DFT results

At the PET-OMat-S (machine-learned potential) level, Na2Te (Fm-3m) shows a volume of 32.9 Å³/atom. Measurements on it find a volume of 32.42 Å³/atom (diffraction).